First-principles data

We ran BLYP on CdCl2-type CoCl2 (remark: it relaxed far from the starting structure; of the electrons alone, at long wavelengths) and found that its RI is 1.81 and its optical anisotropy Δn is 0.718. In experiments on CoCl2 (R-3m), the refractive index is 1.51 (at 630 nm). We ran r2SCAN with spin-orbit coupling, by independent particles and with the shift to HSE06's gap, at long wavelengths on beta-CdP2 (space group P43212) (on the r2SCAN structure) and found that its RI is 2.91 and its optical anisotropy Δn is 0.0589. Experiment gives it a refractive index of 3.422 (single crystal, at 632.8 nm, in the basal plane, 293 K). We ran HSE06+D3 on ReO3-type ScF3 (remark: of the electrons alone, at long wavelengths) and found that its RI is 1.42 and its optical anisotropy Δn is 0.000. As measured, it has a refractive index of 1.401 (at 589 nm, only one index listed). When NaCl-type KI is calculated with r2SCAN (remark: of the electrons alone, at long wavelengths), the RI is 1.65 and the optical anisotropy Δn is 0.000. Experimentally, it has a refractive index of 1.6313 (at 1770 nm, 311 K). When α′-V2NaO5 is calculated with PBEsol (remark: of the electrons alone, at long wavelengths), the RI is 2.82 and the optical anisotropy Δn is 1.33. We ran RPBE on BaSO4 (space group Pnma) (remark: of the electrons alone, at long wavelengths) and found that its RI is 1.64 and its optical anisotropy Δn is 0.0123. Experimentally, it has a refractive index of 1.648 (baryte, at 589.3 nm) and a size of the birefringence of 0.012 (barytes, at 589 nm, gamma minus alpha). We ran r2SCAN with independent particles and G0W0's gap, at long wavelengths on NaCl-type BaO (with r2SCAN cell and atomic positions) and found that its RI is 1.88 and its optical anisotropy Δn is 0.000. When it is measured, the refractive index is 1.9841 (cubic, single crystal, at 589 nm, 298 K). When Ga2CaO4 (space group Pna21, #33) is calculated with PBE (remark: of the electrons alone, at long wavelengths), the RI is 1.88 and the optical anisotropy Δn is 0.0473. Experimentally, Ga2CaO4 (phase not stated) has a refractive index of 1.778 (at 589 nm, greatest principal value). When Nb2CoO6 (space group Pbcn, #60) is calculated with HSE06+D3 (remark: D3 may have made this false; of the electrons alone, at long wavelengths), the RI is 2.22 and the optical anisotropy Δn is 0.116. We ran PBE on 1T-ZrS2 (remark: of the electrons alone, at long wavelengths) and found that its RI is 2.75 and its optical anisotropy Δn is 1.25. As measured, ZrS2 (P-3m1) has a refractive index of 3.14 (in the basal plane). We ran LDA on orthorhombic PbCsBr3 (space group Pnma, #62) (remark: it relaxed far from the starting structure; of the electrons alone, at long wavelengths) and found that its RI is 2.20 and its optical anisotropy Δn is 0.112. We ran HSE06+D3 on Ta2NiBa3O9 (space group P-3m1, #164) (remark: of the electrons alone, at long wavelengths) and found that its RI is 2.09 and its optical anisotropy Δn is 0.0121. We ran HSE06 on LiH (space group Fm-3m) (on the r2SCAN structure) (remark: on the structure from r²SCAN, of the electrons alone, at long wavelengths) and found that its RI is 1.99 and its optical anisotropy Δn is 0.000. In experiments on it, the refractive index is 1.9847 (at 589.2 nm, 298 K, prism refraction). We ran B3LYP on scheelite-type NaIO4 (remark: of the electrons alone, at long wavelengths) and found that its RI is 1.65 and its optical anisotropy Δn is 0.0359. Experiment gives NaIO4 (I41/a) a refractive index of 1.743 (H0_4, tetragonal, at 589 nm, along c). We ran HSE06 on phenakite-type MoLi2O4 (remark: of the electrons alone, at long wavelengths) and found that its RI is 1.63 and its optical anisotropy Δn is 0.00677. When CsCl-type CsBr (at the r2SCAN+rVV10 geometry) is calculated with r2SCAN (remark: of the electrons alone, at long wavelengths), the RI is 1.72 and the optical anisotropy Δn is 0.000. Experiment gives it a refractive index of 1.66 (typical value). When gamma-CuBr (space group F-43m, #216) is calculated with PBE (remark: of the electrons alone, at long wavelengths), the RI is 2.51 and the optical anisotropy Δn is 0.000. Experimentally, CuBr (F-43m) has a refractive index of 2.12 (cubic). We ran LDA on MoBi2O6 (space group P21/c, #14) (remark: of the electrons alone, at long wavelengths) and found that its RI is 2.46 and its optical anisotropy Δn is 0.0473. When MgTe2O5 (space group Pbcn, #60) is calculated with PBE0 (remark: of the electrons alone, at long wavelengths), the RI is 1.96 and the optical anisotropy Δn is 0.104. When 3C-SiC is calculated with PBE0 (remark: of the electrons alone, at long wavelengths), the RI is 2.50 and the optical anisotropy Δn is 0.000. Experimentally, it has a refractive index of 2.55 (300 K). Experimentally, SiC (phase not stated) has a size of the birefringence of 0.043 (single crystal, at 589 nm). We ran PBE on YAlO3 (space group Pnma) (remark: of the electrons alone, at long wavelengths) and found that its RI is 2.03 and its optical anisotropy Δn is 0.0360. As measured, it has a refractive index of 1.95 and a size of the birefringence of 0.017 (single crystal, at 589 nm). We ran HSE06 on BaSm2CuO5 (space group Pnma) (on the r2SCAN+D3 structure) (remark: on the structure from r²SCAN+D3, of the electrons alone, at long wavelengths) and found that its RI is 2.08 and its optical anisotropy Δn is 0.0650. When Ca4PrO10B3 (space group Cm, #8) is calculated with HSE06+D3 (remark: of the electrons alone, at long wavelengths), the RI is 1.71 and the optical anisotropy Δn is 0.0328. When hexagonal LiIO3 (with r2SCAN cell and atomic positions) is calculated with HSE06 (remark: on the structure from r²SCAN, of the electrons alone, at long wavelengths), the RI is 1.81 and the optical anisotropy Δn is 0.134. In the lab, it shows a refractive index of 1.883 (hexagonal, at 633 nm) and a size of the birefringence of 0.1406 (α, single crystal, at 1060 nm).